DFT results

BaBe₂P₂ in I4/mmm, #139 was studied in the RPA on the bulk modulus (on r2SCAN's orbitals), where its random phase approximation (RPA) bulk modulus B equals 72 GPa. Within diffusion Monte Carlo on cohesion (with LDA's fixed nodes), SiSeS in C2/m, #12 is found to have a DMC cohesive energy of 4.02 eV/atom. CaPd3O4 in Pm-3n was studied in HSE06 with spin-orbit coupling, where its theoretical band gap E_g equals 0.3 eV. In experiments on it, the band gap is 0.12 eV (NaPt3O4-type, optical spectroscopy). Within r2SCAN+rVV10, Na₂LiP in P6₃/mmc, #194 is found to have a density of 1.76 g cm⁻³, a signed distance to the hull of all other phases (positive above) of -3 meV/atom and a cohesive energy per atom of 2.43 eV/atom. MnFe₅ in P4/mmm, #123 was studied in r²SCAN, where its net magnetic moment μ equals 0.0 μ_B/atom. FeZrNbO₆ in P4₂nm, #102 was studied in r2SCAN+U, where its ΔH_f equals -2.9 eV/atom. Within r²SCAN, RbHCl₂ in I4/mcm, #140 is found to have a density of 2.49 g cm⁻³, a signed distance to the hull of all other phases (positive above) of -22 meV/atom and a cohesive energy per atom of 2.87 eV/atom. Within r²SCAN, CsTe₂S₄ in P1, #1 is found to have a net magnetic moment μ of 0.0 μ_B/atom.